Simulation summary

With r2SCAN+rVV10, we obtain for Li2BiSbTe4 [P2/m] a volume of 29 Å³/atom.
With r2SCAN meta-GGA, we obtain for Na2Tl(CO3)(PO4) [P21/m] a volume of 14 Å³/atom.
With r2SCAN meta-GGA, we obtain for W2TlNaO8 [P2/c, monoclinic] a volume of 13 Å³/atom.
Calculations on ZnIrMg2 [Cmcm, orthorhombic] with r2SCAN meta-GGA yield a volume of 17 Å³/atom.
With r2SCAN+rVV10, we obtain for C2H4LiO5P [P21/c, monoclinic] a volume of 9 Å³/atom.
With r2SCAN meta-GGA, we obtain for PdNiY4 [C2/c, monoclinic] a volume of 26 Å³/atom.
With r2SCAN meta-GGA, we obtain for EuZrSe3 [Pnma] a volume of 25 Å³/atom. When it is measured, the volume is 24.99 Å³/atom (diffraction).
Calculations on C8H7IO2Ru [P-1, triclinic] with r2SCAN+rVV10 yield a volume of 12 Å³/atom. As measured, it has a volume of 12.93 Å³/atom (150 K, diffraction).
Calculations on ordered PdIn0.75Ga0.25 [P4/mmm, tetragonal] with r2SCAN meta-GGA yield a volume of 17 Å³/atom.
Calculations on Tl2NiHfO6 [R3] with r2SCAN+U yield a volume of 13 Å³/atom.
Calculations on AgRhSc2 [Fm-3m, cubic] with r2SCAN meta-GGA yield a volume of 18 Å³/atom.
With r2SCAN+rVV10, we obtain for C5H10N10O2 [P-1] a volume of 10 Å³/atom. In the lab, C5H10N10O2 (P-1) shows a volume of 10.41 Å³/atom (100 K, diffraction).
Calculations on Pt7Pd2CaSr2 [R-3m, rhombohedral] with r2SCAN meta-GGA yield a volume of 19 Å³/atom.
With r2SCAN meta-GGA, we obtain for Pt5IrTi2 [Pbam, orthorhombic] a volume of 15 Å³/atom.
With r2SCAN meta-GGA, we obtain for Ca3Cu2In7 [R-3m] a volume of 24 Å³/atom.
With r2SCAN meta-GGA, we obtain for Am3CrN5 [I4/mcm, tetragonal] a volume of 13 Å³/atom.
With r2SCAN+U, we obtain for CrIn2ScO6 [R3, rhombohedral] a volume of 12 Å³/atom.
Calculations on Ga3RhBa3 [C2/m, monoclinic] with r2SCAN meta-GGA yield a volume of 31 Å³/atom.
Calculations on GaLa2Se [Cmcm, orthorhombic] with r2SCAN+rVV10 yield a volume of 28 Å³/atom.
Calculations on Bi2GaMg3 [C2/m, monoclinic] with r2SCAN+rVV10 yield a volume of 24 Å³/atom.
Calculations on Sn2Cu2Gd [P4/nmm, tetragonal] with r2SCAN meta-GGA yield a volume of 20 Å³/atom.
Calculations on Sn2AgBaS6 [C2/c, monoclinic] with r2SCAN+rVV10 yield a volume of 26 Å³/atom.
Calculations on UK3Se4 [P2/c, monoclinic] with r2SCAN+rVV10 yield a volume of 32 Å³/atom.
Calculations on Ba5Ag [P4/mmm] with r2SCAN meta-GGA yield a volume of 55 Å³/atom.